First-principles data

r2SCAN shifted to the HSE06 gap gives BiCuS₃ (Pnma) a n(0) of 3.64, an optical dielectric constant of 13.3, a real part of the complex refractive index at 589 nm of 3.40, a birefringence in the long-wavelength limit of 1.150, a refractive-index anisotropy at 589 nm of 0.629 and an energy at which direct absorption first reaches 1 per micrometre of 1.13 eV.
r2SCAN+rVV10 shifted to the HSE06 gap gives Li₂Mg[B₆O₇(OH)₆]₂·2H₂O (P1̄) a n(0) of 1.52, an optical dielectric constant of 2.30, a real part of the complex refractive index at 589 nm of 1.53, a birefringence in the long-wavelength limit of 0.086, a refractive-index anisotropy at 589 nm of 0.088 and an Abbe number (νd) of 95.
r2SCAN+rVV10 shifted to the HSE06 gap predicts that Li3AgBr4 (Pmn21) has a n(0) of 1.74, an optical dielectric constant of 3.04, a real part of the complex refractive index at 589 nm of 1.77, a birefringence in the long-wavelength limit of 0.007, a refractive-index anisotropy at 589 nm of 0.008 and an Abbe number (νd) of 34.
r2SCAN shifted to the HSE06 gap gives K₂EuWO₄(PO₄) (Ibca) a n(0) of 1.66, an optical dielectric constant of 2.75, a real part of the complex refractive index at 589 nm of 1.68, a birefringence in the long-wavelength limit of 0.057, a refractive-index anisotropy at 589 nm of 0.072 and an Abbe number (νd) of 36.
r2SCAN shifted to the HSE06 gap predicts that CuPtIrS₄ (Imma) has a n(0) of 3.68, an optical dielectric constant of 13.6, a real part of the complex refractive index at 589 nm of 4.06, a birefringence in the long-wavelength limit of 0.153, a refractive-index anisotropy at 589 nm of 0.182 and an energy at which direct absorption first reaches 1 per micrometre of 1.12 eV.
r2SCAN+rVV10 shifted to the HSE06 gap gives Y3BiS6 (R-3) a n(0) of 2.55, an optical dielectric constant of 6.53, a real part of the complex refractive index at 589 nm of 2.76, a birefringence in the long-wavelength limit of 0.040, a refractive-index anisotropy at 589 nm of 0.051 and an Abbe number (νd) of 9.4.
r2SCAN+rVV10 shifted to the HSE06 gap gives LiRaAs (P63/mmc) a n(0) of 2.84, an optical dielectric constant of 8.08, a real part of the complex refractive index at 589 nm of 3.61, a birefringence in the long-wavelength limit of 0.257, a refractive-index anisotropy at 589 nm of 0.111 and an energy at which direct absorption first reaches 1 per micrometre of 1.33 eV.
r2SCAN shifted to the HSE06 gap predicts that γ-lithium metaaluminate has a n(0) of 1.58, an optical dielectric constant of 2.50, a real part of the complex refractive index at 589 nm of 1.59, a birefringence in the long-wavelength limit of 0.009, a refractive-index anisotropy at 589 nm of 0.010 and an Abbe number (νd) of 67. In the lab, it shows a refractive index of 1.6014 (γ, single crystal, at 633 nm, along c).
r2SCAN shifted to the HSE06 gap gives Nd₄FeOS₆ (P6₃mc) a n(0) of 2.44, an optical dielectric constant of 5.95, a real part of the complex refractive index at 589 nm of 2.57, a birefringence in the long-wavelength limit of 0.109, a refractive-index anisotropy at 589 nm of 0.212 and an energy at which direct absorption first reaches 1 per micrometre of 2.69 eV.
r2SCAN shifted to the HSE06 gap predicts that Ag₃TiF₉ (Cc) has a n(0) of 2.42, an optical dielectric constant of 5.88, a real part of the complex refractive index at 589 nm of 1.24, a birefringence in the long-wavelength limit of 0.933, a refractive-index anisotropy at 589 nm of 0.896 and an energy at which direct absorption first reaches 1 per micrometre of 1.08 eV.
r2SCAN+U shifted to the HSE06 gap predicts that rhombohedral ferric sulphate has a n(0) of 1.75, an optical dielectric constant of 3.06, a real part of the complex refractive index at 589 nm of 1.81, a birefringence in the long-wavelength limit of 0.002, a refractive-index anisotropy at 589 nm of 0.003 and an Abbe number (νd) of 17. In experiments on it, the refractive index is 1.775 (powder, at 589 nm).
r2SCAN+rVV10 shifted to the HSE06 gap gives Na₃Mg₂PaTe₆ (C2/m) a n(0) of 2.61, an optical dielectric constant of 6.83, a real part of the complex refractive index at 589 nm of 3.01, a birefringence in the long-wavelength limit of 0.173, a refractive-index anisotropy at 589 nm of 0.343 and an energy at which direct absorption first reaches 1 per micrometre of 2.35 eV.
r2SCAN+rVV10 shifted to the HSE06 gap predicts that Ca₂SnGeTe₄ (P2/m) has a n(0) of 3.41, an optical dielectric constant of 11.6, a real part of the complex refractive index at 589 nm of 4.34, a birefringence in the long-wavelength limit of 0.159, a refractive-index anisotropy at 589 nm of 0.572 and an energy at which direct absorption first reaches 1 per micrometre of 1.74 eV.
r2SCAN shifted to the HSE06 gap gives K₃LaO₃ (Imma) a n(0) of 1.74, an optical dielectric constant of 3.04, a real part of the complex refractive index at 589 nm of 1.80, a birefringence in the long-wavelength limit of 0.068, a refractive-index anisotropy at 589 nm of 0.082 and an energy at which direct absorption first reaches 1 per micrometre of 3.08 eV.
r2SCAN shifted to the HSE06 gap gives Ba₂Gd(CO₃)₂F₃ (Pbcn) a n(0) of 1.62, an optical dielectric constant of 2.62, a real part of the complex refractive index at 589 nm of 1.63, a birefringence in the long-wavelength limit of 0.048, a refractive-index anisotropy at 589 nm of 0.050 and an Abbe number (νd) of 86.
r2SCAN+rVV10 shifted to the HSE06 gap predicts that Rb₃PrTb₂Se₆ (C2/m) has a n(0) of 2.27, an optical dielectric constant of 5.16, a real part of the complex refractive index at 589 nm of 2.42, a birefringence in the long-wavelength limit of 0.117, a refractive-index anisotropy at 589 nm of 0.163 and an Abbe number (νd) of 10.